DFT results

Crystal, Space group, Case, Method, Remark, Result, measured
zincblende CdTe, -, "substitutional Mg impurity at the Cd site, sublattice concentration 1/16", HSE06@PBE, -, computed largest spacing between adjacent energy levels near the Fermi level 1.442 eV; computed HOMO-LUMO gap 1.442 eV, undoped CdTe (F-43m): band gap = 1.5 eV (bulk)
InGaPAs, R3m, "(11-20) slab, 4.0-Å-thick slab", LDA, -, computed band gap 1.6 eV, -
Ga3Al2Sb5, R3m, "(11-20) surface, 8.8 Å film", LDA, -, E_vac − E_CBM 4.1 eV, -
chalcopyrite MgSiAs2, I-42d, -, PBE, -, volume per atom 24 Å^3/atom, -
monoclinic HfO2, P21/c, "N substituting for O (4-fold site), 12.5% N", PBEsol, -, lattice parameter along the a axis 5.075 Å; lattice parameter b 5.195 Å; length of lattice vector c 5.269 Å; mean distance between the dopant and its 4 nearest neighbours 2.207 Å; change in cell volume per atom 1.193 %, -
ordered Sr0.2Ca0.8S, R-3m, "(11-20) slab, 6.1-Å-thick slab", r²SCAN, -, E_vac − E_CBM 2.2 eV, -
BaAl2Te4, I422, "(100) slab, 8.5-Å-thick slab", HSE06, -, computed direct band gap 2.857 eV, -
Co2Ni2AlIn3, I4mm, -, PET-OMat-S (machine-learned potential), -, K0 127 GPa, -
NaLiTiMoO6, R3, -, revPBE, -, hole eff. mass (directional harmonic avg.) 2.600 m0, -
InAlN2, R3m, -, PBEsol+D3, -, volume per atom 13 Å^3/atom, -
LiAg3Br4, C2/m, "(010) slab, 8.2-Å-thick slab", PBE, -, surface energy 0.0 J/m2, -
Pt2SSe2Te, P3m1, "substitutional P impurity at the S site, sublattice concentration 1/4", r²SCAN+rVV10, -, average DOS within approximately ±0.4 eV of the Fermi level 0.243 states/eV per atom, -
ZrO2, Ccce, "Y substituting for Zr, under +2% of biaxial strain in the (110) plane, 1 in 8", LDA, doubtful, total spin magnetic moment of the cell 0.459 μ_B; largest on-site spin moment 0.030 μ_B, -
Zr2TaC3, I4/mmm, "(001) surface, 20.6 Å film", PBE, doubtful: it includes the strain energy of another functional's geometry, surface energy 1.5 J/m2, -
ordered Mg0.5Cd0.5O, P4/mmm, -, PBEsol, -, Debye temperature from elastic wave velocities 501.6 K, -
In4AlGa3Sb8, I-4m2, -, PET-MAD-S 1.6+D3(BJ) (machine-learned potential), -, K0 47 GPa, -
HfTi2Ta2NbN6, Pmm2, -, PET-OMAD-S (machine-learned potential), -, highest Γ-point phonon frequency of the simulation cell 632.0 cm-1, -
PbGe, F-43m, "neutral interstitial H, 32-atom cell, Ge-rich growth conditions", r²SCAN, doubtful: it includes the strain energy of another functional's geometry, formation energy E_f 0.8 eV, -
stishovite (SiO2), -, "(101) slab, 11.3-Å-thick slab", rVV10, doubtful: it includes the strain energy of another functional's geometry, surface energy 2.2 J/m2, "SiO2 (amorphous): mean surface energy = 0.259 J/m² (296 K, surface in air, HF solution calorimetry)"
Li2AuGe, F-43m, -, PBE+D3(BJ), "doubtful: the k-mesh, or the interpolation on it, may be too coarse", average DOS within approximately ±0.4 eV of the Fermi level 0.239 states/eV per atom, -
CrTaSe4, Pmn21, "two-dimensional (2D) nanosheet, layer count 1", PBE, -, vacuum work function 5.2 eV, -
YScInN3, C2/m, "(100) slab, 14.7-Å-thick slab", PBEsol, -, ionization potential (IP) 3.2 eV, -
WHfTiVO8, P2, -, PBEsol, -, volume per atom 12 Å^3/atom, -
hexagonal Ag2O, P-3m1, -, PBE, -, volume per atom 15 Å^3/atom, Ag2O (Pn-3m): volume = 17.50 Å³/atom (diffraction)